{"formula": "Co1 Ge1 Ti1", "sg": "P-62m", "xc": "BEEF-vdW", "remark": "doubtful: the average over energy may be far from the value at the Fermi level itself, and can even change the other way", "electronic DOS in a window of about ±0.2 eV centered on the Fermi energy [states/eV per atom]": 0.799}
{"formula": "dicopper tin trisulfide (Cu2SnS3)", "sg": "Imm2", "case": "-1% biaxial strain in the (001) plane", "xc": "DFT (PBEsol)", "calculated bandgap [eV]": 0.0}
{"formula": "B2 Fe1 In1 O6", "sg": "R-3", "xc": "HSE06 hybrid DFT", "remark": "not the ground state", "magnetization M [μB/atom]": 0.5}
{"formula": "Ti2BN", "sg": "Cmcm", "xc": "BEEF-vdW", "atomic volume [Å^3/atom]": 10}
{"formula": "Ir2InSn", "sg": "P4/mmm", "xc": "PET-OMAD-S (machine-learned potential)", "remark": "without LO-TO splitting", "highest Γ-point phonon frequency [cm-1]": 195}
{"formula": "zinc tin diarsenide (ZnSnAs2)", "sg": "P-4m2", "xc": "SCAN", "calculated bandgap [eV]": 0.0, "lab value": "ZnSnAs2 (I-42d): band gap = 0.65 eV"}
{"formula": "Au1 Nb1 Ti2", "sg": "P4/mmm", "xc": "TM", "atomic volume [Å^3/atom]": 17}
{"formula": "NbMo3Al4", "sg": "Pm", "xc": "HSE06 hybrid DFT", "formation energy per atom [eV atom⁻¹]": -0.2}
{"formula": "tetragonal potassium metaniobate", "xc": "DD-r2SCANH", "calculated bandgap [eV]": 3.5}
{"formula": "AgAlGeSe2S2", "sg": "C2", "xc": "r2SCAN+D3(BJ)", "remark": "doubtful: it includes the strain energy of another functional's geometry", "formation energy per atom [eV atom⁻¹]": -0.6}
{"formula": "Au1 Co1 Sn4", "sg": "P4/mmm", "xc": "PET-OMat-S (machine-learned potential)", "G_H [GPa]": 18.41, "VRH Young's modulus [GPa]": 50.67, "elastic stiffness c11 [GPa]": 93.67, "elastic stiffness c12 [GPa]": 63.98, "elastic stiffness c13 [GPa]": 48.95, "elastic stiffness c33 [GPa]": 102.7}
{"formula": "Ge2 Sn1 V3", "sg": "P3m1", "xc": "HSE06 hybrid DFT", "remark": "doubtful", "maximum atom-resolved spin moment [μ_B]": 2.855}
{"formula": "C1 Si3", "sg": "R3m", "xc": "r2SCAN meta-GGA", "lowest zone-centre optic mode frequency (negative when imaginary) [cm-1]": 101.3}
{"formula": "Ga2 Ir1", "sg": "Fm-3m", "xc": "HSE06 hybrid DFT", "electronic DOS in a window of about ±0.2 eV centered on the Fermi energy [states/eV per atom]": 0.352, "average band velocity magnitude at E_F [10⁵ m/s]": 10.84}
{"formula": "Cl6 Li2 Ti1", "sg": "R-3", "case": "on the lattice of Li2HfCl6", "xc": "HSE06+D3", "lowest zone-centre optic mode frequency (negative when imaginary) [cm-1]": 87.83}
{"formula": "Cu1 Sc1 Se2", "sg": "R-3m", "xc": "optPBE-vdW", "remark": "without LO-TO splitting", "highest Γ-point phonon frequency [cm-1]": 306}
{"formula": "Heusler NbRu2Al", "xc": "HSE06 hybrid DFT", "remark": "doubtful", "calculated direct gap E_g,dir [eV]": 0.581}
{"formula": "WMoO6", "sg": "R3m", "case": "+2% uniaxial strain along [0001]", "xc": "r2SCAN meta-GGA", "ΔE vs. the undeformed cell [meV atom⁻¹]": 2.578, "σ (uniaxial, tension positive) [GPa]": 2.943}
{"formula": "PtNiSi2", "sg": "P4mm", "xc": "AM05", "electronic DOS in a window of about ±0.2 eV centered on the Fermi energy [states/eV per atom]": 0.265, "average band velocity magnitude at E_F [10⁵ m/s]": 5.658}
{"formula": "Cd3 Se1 Te5 Zn3", "sg": "P3m1", "case": "+1% uniaxial strain along [0001]", "xc": "DFT (PBEsol)", "ΔE vs. the undeformed cell [meV atom⁻¹]": 0.668, "σ (uniaxial, tension positive) [GPa]": 0.717}
{"formula": "NiAsS4", "sg": "C2/m", "xc": "r2SCAN+rVV10", "lowest zone-centre optic mode frequency (negative when imaginary) [cm-1]": 141.8}
{"formula": "Bi1 Ga2 O8 Sb1", "sg": "Immm", "xc": "HSE06 hybrid DFT", "calculated direct gap E_g,dir [eV]": 1.760, "harmonic average of the effective mass of holes over crystal directions [mₑ]": 1.347}
{"formula": "La1 N1 S2 Sc2", "sg": "P-3m1", "xc": "DFT (PBEsol)", "formation energy per atom [eV atom⁻¹]": -2.0}
{"formula": "Ac2 Lu2 S3 Te3", "sg": "Cm", "xc": "PET-MAD-S 1.6 (machine-learned potential)", "bulk modulus B [GPa]": 53}